Computed values

InGaSb2 (P3m1)
functional: r²SCAN
a-axis lattice constant: 4.477 angstrom
c lattice constant: 7.397 angstrom

dialuminum triselenide (Cc)
functional: GGA-PBEsol
a-axis lattice constant: 11.67 angstrom
b-axis lattice constant: 6.702 angstrom
c lattice constant: 7.326 angstrom
angle β between the conventional lattice vectors a and c: 121.0 °

η-AuSn4 (Ccce)
functional: GGA-PBE
a-axis lattice constant: 6.666 angstrom
b-axis lattice constant: 11.97 angstrom
c lattice constant: 6.556 angstrom
crystal density: 8.526 g/cm3
mean nearest-neighbour distance: 2.905 angstrom
minimum distance between any two atoms: 2.905 angstrom
observed: a = 6.516 Å (298 K, Bond X-ray diffractometry, on the paper's own axes); AuSn4 (η, PtSn4 type, Aea2): density 9.2 g/cm³

C15 EuPd₂, Ni(Pd) defect, x_Ni = 25%
functional: GGA-PBEsol
a-axis lattice constant: 7.545 angstrom
mean dopant–neighbour distance over the 6 closest atoms: 2.624 angstrom
relative variation of the volume per atom: -4.716 %

Mo3 Nb1 S4 Se4 (P3m1), As(Se) defect (site 1 of 4), 1-in-12 replacement
functional: PBE+D3(BJ)
a-axis lattice constant: 3.253 angstrom
c lattice constant: 24.40 angstrom
mean dopant–neighbour distance over the 3 closest atoms: 2.554 angstrom
relative variation of the volume per atom: -0.521 %

ordered Ga₀.₇₅Al₀.₂₅N (Amm2)
functional: GGA-PBEsol
a-axis lattice constant: 3.160 angstrom
b-axis lattice constant: 6.319 angstrom
c lattice constant: 8.927 angstrom

intermetallic La₃Al (Pm3̄m), Lu(La) defect, 1-in-24 replacement
functional: GGA-PBEsol
a-axis lattice constant: 4.871 angstrom
mean dopant–neighbour distance over the 12 closest atoms: 3.400 angstrom
relative variation of the volume per atom: -0.659 %

ordered Zr₀.₅Ti₀.₅Si₂ (Amm2)
functional: GGA-PBEsol
a-axis lattice constant: 3.610 angstrom
b-axis lattice constant: 3.597 angstrom
c lattice constant: 14.01 angstrom
crystal density: 4.591 g/cm3
mean nearest-neighbour distance: 2.529 angstrom
minimum distance between any two atoms: 2.405 angstrom

C1 Ge2 Si5 (I4̄)
functional: r²SCAN
a-axis lattice constant: 5.229 angstrom
c lattice constant: 10.30 angstrom

C1 Ge1 Si4 (P3m1), As(Ge) defect, 1-in-4 replacement
functional: r²SCAN
a-axis lattice constant: 3.622 angstrom
c lattice constant: 9.070 angstrom
average distance from the dopant site to its nearest neighbor: 2.022 angstrom
relative variation of the volume per atom: -0.215 %

hafnium nitride bromide, sheet
functional: GGA-PBEsol
a-axis lattice constant: 3.534 angstrom
b-axis lattice constant: 4.092 angstrom
thickness between the outermost atoms: 5.832 angstrom

cubic niobium(IV) carbide
functional: GGA-PBE
a-axis lattice constant: 4.483 angstrom
crystal density: 7.735 g/cm3
mean nearest-neighbour distance: 2.241 angstrom
mean nearest-neighbour (NN) distance of carbon for a coordination number of 6: 2.241 angstrom
observed: a = 4.462 Å (cubic, X-ray diffraction), density 7.8 g/cm³ (face-centred cubic)

HfTiN2 (P2/m)
functional: GGA-PBE
a-axis lattice constant: 4.412 angstrom
b-axis lattice constant: 4.417 angstrom
c lattice constant: 6.979 angstrom

ReP3 (Pnma)
functional: GGA-PBE
a-axis lattice constant: 15.45 angstrom
b-axis lattice constant: 3.147 angstrom
c lattice constant: 5.163 angstrom
crystal density: 7.386 g/cm3
mean nearest-neighbour distance: 2.263 angstrom
minimum distance between any two atoms: 2.220 angstrom
observed: ReP3 (phase not stated): density 7.3 g/cm³ (pycnometer)

Ga2NAs (P3m1)
functional: GGA-PBEsol
a-axis lattice constant: 3.571 angstrom
c lattice constant: 6.024 angstrom
crystal density: 5.700 g/cm3
mean nearest-neighbour distance: 2.090 angstrom
minimum distance between any two atoms: 1.948 angstrom

orthorhombic PtSi (Pnma), Ag substituting for Pt, 6.25% Ag
functional: GGA-PBE
a-axis lattice constant: 5.677 angstrom
b-axis lattice constant: 3.630 angstrom
c lattice constant: 6.010 angstrom
mean dopant–neighbour distance over the 10 closest atoms: 2.730 angstrom
relative variation of the volume per atom: 0.740 %

S2 Se2 Ta1 W1 (P3m1)
functional: PBE+D3(BJ)
a-axis lattice constant: 3.290 angstrom
c lattice constant: 12.35 angstrom

intermetallic Be₄PdZn (F4̄3m), Al(Zn) defect, 1-in-4 replacement
functional: GGA-PBE
a-axis lattice constant: 6.191 angstrom
mean dopant–neighbour distance over the 16 closest atoms: 2.591 angstrom
relative variation of the volume per atom: 0.224 %

Ge2 H1 Sn2, sheet
functional: GGA-PBEsol
a-axis lattice constant: 4.324 angstrom
thickness between the outermost atoms: 14.64 angstrom

ordered Sn₀.₅Ge₂Si₀.₅N₄ (Pm), S(N) defect (site 5 of 8), x_S = 6.25%
functional: r²SCAN
a-axis lattice constant: 8.266 angstrom
b-axis lattice constant: 3.159 angstrom
c lattice constant: 8.281 angstrom
mean dopant–neighbour distance over the 3 closest atoms: 2.323 angstrom
relative variation of the volume per atom: 5.059 %

β′-MoO3 (P21/c)
functional: GGA-PBEsol
a-axis lattice constant: 7.257 angstrom
b-axis lattice constant: 7.649 angstrom
c lattice constant: 10.68 angstrom
observed: a = 7.425 Å (neutron powder diffraction, on the paper's own axes)

bcc elemental tantalum, Nb(Ta) defect, 1-in-32 replacement
functional: r²SCAN
a-axis lattice constant: 3.308 angstrom
mean dopant–neighbour distance over the 8 closest atoms: 2.854 angstrom
relative variation of the volume per atom: -0.024 %

In3P2As (P3m1)
functional: GGA-PBEsol
a-axis lattice constant: 4.205 angstrom
c lattice constant: 10.30 angstrom

ordered MgSn₀.₅Si₀.₅N₂ (I4̄), B(Si) defect, 1-in-4 replacement
functional: GGA-PBE
a-axis lattice constant: 4.723 angstrom
c lattice constant: 8.785 angstrom
mean dopant–neighbour distance over the 4 closest atoms: 1.616 angstrom
relative variation of the volume per atom: -1.797 %

LiSr4Mg (I422)
functional: GGA-PBEsol
a-axis lattice constant: 8.585 angstrom
c lattice constant: 6.935 angstrom

SrHfO3 (Imma)
functional: GGA-PBE
a-axis lattice constant: 5.846 angstrom
b-axis lattice constant: 8.209 angstrom
c lattice constant: 5.853 angstrom
crystal density: 7.428 g/cm3
mean nearest-neighbour distance: 2.184 angstrom
mean nearest-neighbour (NN) distance of hafnium for a coordination number of 6: 2.099 angstrom
observed: SrHfO3 (orthorhombic perovskite, Pnma): density 7.6 g/cm³

BaSrTiSnO6 (F-43m)
functional: LDA
a-axis lattice constant: 7.947 angstrom

B3 zinc monoxide
functional: GGA-PBE
a-axis lattice constant: 4.618 angstrom
observed: a = 4.47 Å (zinc-blende)

NbW3 (Cmmm)
functional: r²SCAN
a-axis lattice constant: 3.193 angstrom
b-axis lattice constant: 4.523 angstrom
c lattice constant: 9.072 angstrom

SnGe5N8 (R-3m), C substituting for N (next to 4 Ge), 1 in 16
functional: GGA-PBE
a-axis lattice constant: 5.969 angstrom
c lattice constant: 14.88 angstrom
mean dopant–neighbour distance over the 4 closest atoms: 2.065 angstrom
relative variation of the volume per atom: 0.911 %

zinc silicon nitride (R3m), C(N) defect (next to 1 Si), with 12.5% carbon and -1.2% equibiaxial strain parallel to (0001) in the ordered crystal's frame
functional: GGA-PBEsol
a-axis lattice constant: 3.022 angstrom
c lattice constant: 15.75 angstrom
average distance from the dopant site to its nearest neighbor: 1.736 angstrom
relative variation of the volume per atom: 1.169 %

lithium metaniobate (C2/m)
functional: GGA-PBEsol
a-axis lattice constant: 5.022 angstrom
b-axis lattice constant: 9.614 angstrom
c lattice constant: 5.037 angstrom
crystal density: 4.128 g/cm3
mean nearest-neighbour distance: 1.969 angstrom
angle β between the conventional lattice vectors a and c: 102.0 °
observed: LiNbO3 (R3c): density 4.64 g/cm³ (298 K)